{"compound": "Cr₃Mn₄", "space_group": "I4/mmm", "method": "HSEsol", "calculated band gap [eV]": 0.00}
{"compound": "Cd₅ZnTe₆", "space_group": "P31m", "system": "(101̄0) surface plane, slab thickness = 6.8 Å", "method": "HSE06", "calculated band gap [eV]": 2.56}
{"compound": "TiFe2Si", "space_group": "Fm-3m", "system": "(110) surface, 6.0 Å film", "measured": "TiFe2Si (full Heusler L2_1, Fm-3m): band gap 0.4 eV (film, 300 K, optical absorption)", "method": "r2SCAN", "remark": "doubtful", "calculated band gap [eV]": 0.00}
{"compound": "Ce₂SO₃", "space_group": "Pn3̄m", "method": "r2SCANh", "calculated band gap [eV]": 2.31}
{"compound": "Co₂NiCu", "space_group": "I4̄m2", "method": "HSE06", "calculated band gap [eV]": 0.00}
{"compound": "Sc₅GeTe₄", "space_group": "I4/m", "system": "(100) surface plane, slab thickness = 4.6 Å", "method": "r2SCAN", "calculated band gap [eV]": 0.00}
{"compound": "Ba2ZnIn", "space_group": "Fm-3m", "system": "(110) surface, 14.5 Å film", "method": "r2SCAN+SOC", "calculated band gap [eV]": 0.00}
{"compound": "Nb₂Co", "space_group": "I4/mcm", "method": "PBEsol", "calculated band gap [eV]": 0.00}
{"compound": "TiNbO₄", "system": "(110)-oriented film, thickness ≈ 7 Å, indexed as {100} in the underlying tetragonal cell, S substituted for the outermost O", "method": "HSE06", "calculated band gap [eV]": 0.00}
{"compound": "TiCo₄Ge₆", "space_group": "I4̄2m", "system": "(100) surface plane, slab thickness = 9.1 Å", "method": "r2SCAN", "calculated band gap [eV]": 0.00}
{"compound": "Pt₃SeS₅", "space_group": "Cm", "system": "two-dimensional structure, 1 layer thick", "method": "HSE06+D3", "calculated band gap [eV]": 2.53}
{"compound": "ordered Sn₀.₂₅Ge₀.₇₅", "space_group": "Pmm2", "system": "(110) surface plane, 10.6 Å layer with hydrogen surface passivation", "method": "HSE06", "calculated band gap [eV]": 1.38}
{"compound": "NaLiSeO₄", "space_group": "I4̄", "system": "(100) surface plane, slab thickness = 10.5 Å", "method": "TASK", "calculated band gap [eV]": 6.08}
{"compound": "Ca₂Pt₂In", "space_group": "C2/c", "method": "r2SCAN+SOC", "calculated band gap [eV]": 0.00}
{"compound": "Y₈RuCu₂", "space_group": "C2/m", "system": "(110) surface plane, slab thickness = 9.6 Å", "method": "HISS", "calculated band gap [eV]": 0.00}
{"compound": "Cs₆Sn₂Bi₅Sb", "space_group": "P1", "method": "PBEsol", "remark": "doubtful: it relaxed to a cell whose proportions differ from the given one's by over 8%", "calculated band gap [eV]": 0.00}